{"compound": "Al₂SiO₅", "space_group": "Pnnm", "system": "biaxially strained by -0.75% in the (001) plane", "experiment": "unstrained Al2SiO5 (Pnnm): volume = 10.69 Å³/atom (diffraction)", "method": "DFT-PBE", "cell volume per atom [Å³ per atom]": 10.9}
{"compound": "Ta2NbP3", "space_group": "Pmc21", "method": "DFT-r2SCAN", "density of states within about 0.4 eV of the Fermi energy [states/eV per atom]": 0.419}
{"compound": "ZnGa2S4", "space_group": "Fd-3m", "method": "DFT-PBEsol", "hole effective mass m_h* harmonically averaged over directions [m_0]": 0.670}
{"compound": "Al₄GaScN₆", "space_group": "Cm", "method": "DFT-PBEsol", "length of lattice vector a [Å]": 11.57, "unit-cell edge length b [Å]": 3.184, "lattice parameter c [Å]": 7.500, "ρ [g/cm³]": 3.791, "avg. NN distance r_NN [Å]": 1.909, "angle β between the conventional lattice vectors a and c [degrees]": 103.5}
{"compound": "Ni₃PtPd₃Fe", "space_group": "P4̄m2", "method": "EAM (force field)", "lowest ω_opt(Γ) (< 0 if imaginary) [1/cm]": 101.1}
{"compound": "Bi₅SbSe₂Te₇", "space_group": "P3m1", "method": "r²SCAN+D3(BJ)", "remark": "doubtful: the gap is so narrow that the bands may be inverted", "hole effective mass m_h* harmonically averaged over directions [m_0]": 0.197}
{"compound": "Co₆Fe₆LaB₆", "space_group": "R3̄m", "method": "DFT-PBE", "ΔH_f [eV per atom]": -0.28}
{"compound": "TiZrHfN₃", "space_group": "P3m1", "system": "[0001] axis strained uniaxially by +1%", "method": "SevenNet-l3i5 (machine-learned potential)", "cell volume per atom [Å³ per atom]": 11.3}